Simulation summary

HSE run on rhombohedral NaScS2 [R-3m, no. 166] finished: calculated direct gap E_g^dir = 3.69 eV, D_calc = 2.73 g/cm³, energy above the lowest-energy combination of other phases = -160 meV atom⁻¹
HSE run on KOH [Cmc21] finished: calculated direct gap E_g^dir = 5.62 eV
r²SCAN run on orthorhombic AgC4N3 (silver(I) tricyanomethanide) [Ima2, no. 46] finished: calculated direct gap E_g^dir = 3.81 eV
HSE run on orthorhombic RbCuHfS3 [Cmcm, no. 63] finished: calculated direct gap E_g^dir = 1.67 eV; vs experimental value: band gap 1.7 eV (powder, diffuse reflectance)
HSE run on monoclinic Tl2HfCl6 (thallium hexachlorohafnate) [P21/c, no. 14] finished: calculated direct gap E_g^dir = 4.94 eV
r2SCAN+U run on hexagonal Na2MoO3(SeO3) [P63, no. 173] finished: calculated direct gap E_g^dir = 3.22 eV
r²SCAN run on monoclinic ordered Zr0.5Ti0.5O2 [P2/c, no. 13] finished: calculated direct gap E_g^dir = 3.80 eV; vs experimental value: Zr0.5Ti0.5O2 (alloy, Pbcn): band gap 3.65 eV (diffuse reflectance at room temperature)
HSE run on CsGaSn2S6 [P1] finished: calculated direct gap E_g^dir = 3.15 eV